| crystal | symmetry | theory | remark | formation energy per atom [eV atom⁻¹] | measured |
|---|---|---|---|---|---|
| Ga8Se7S | Cm | LDA | doubtful: it includes the strain energy of another functional's geometry | -0.59 | - |
| ordered TaAs0.5P0.5 | Imm2 | PBEsol | - | -0.80 | - |
| Hf3SSe5 | Cm | PET-OMAD-S+D3(BJ) (machine-learned potential) | - | -1.37 | - |
| MgZn3S4 | P-43m | WC | - | -0.97 | - |
| NaI3O8 | P-4 | r2SCAN | - | -0.60 | - |
| W3Mo2Ge4Si6 | I4mm | PET-OMat-S (machine-learned potential) | - | -0.22 | - |
| Ge7Si3 | R3m | MACE-MPA-0 (machine-learned potential) | - | 0.01 | - |
| wurtzite ZnS | P63mc | PBE | - | -0.80 | ZnS (F-43m): formation enthalpy = -206.1 kJ/mol |